Computed values

fluorite-type Al2Pt (Fm-3m, cubic)
functional: DFT (PBEsol)
formation energy: -0.88 eV per atom
experiment: formation enthalpy = -252 kJ/mol (quoted from the de Boer and Pretorius compilations)

Co2RuPtSi8 (Pmm2)
functional: DFT (PBEsol)
remark: doubtful: it includes the strain energy of another functional's geometry
formation energy: -0.47 eV per atom

Fe4Ni (Fmmm), -1% biaxial strain in the (001) plane
functional: DFT (LDA)
density of states within about 0.2 eV of the Fermi level: 0.988 states/eV per atom
spin polarisation near the Fermi level: -5.22 %
largest spin moment on one atom: 2.493 μB

Mg3NiSi2O8 (Pmc21)
functional: SevenNet-l3i5 (machine-learned potential)
remark: without LO-TO splitting
highest zone-center phonon: 930 cm⁻¹

t-Te, ε_[1-100] = +2.4%, uniaxial
functional: DFT (LDA)
volume: 32.5 Å³ per atom
experiment: unstrained Te (P3121): volume = 33.94 Å³/atom (diffraction)

tetragonal AsGaMo (I4mm, tetragonal), under biaxial strain of +0.8% in the (110) plane
functional: PET-OMAD-S (machine-learned potential)
energy relative to the unstrained cell: 2.192 meV/atom
mean in-plane stress, positive in tension: 2.920 GPa

AgBSi (P63/mmc), at 7.5 GPa
functional: DFT (PBEsol)
density of states within about 0.2 eV of the Fermi level: 0.146 states/eV per atom

tetragonal OV (I4/mmm, tetragonal), at 8 GPa
functional: DFT (PBE)
volume: 9.3 Å³ per atom
experiment: OV (Fm-3m) at ambient pressure: volume = 8.74 Å³/atom (diffraction)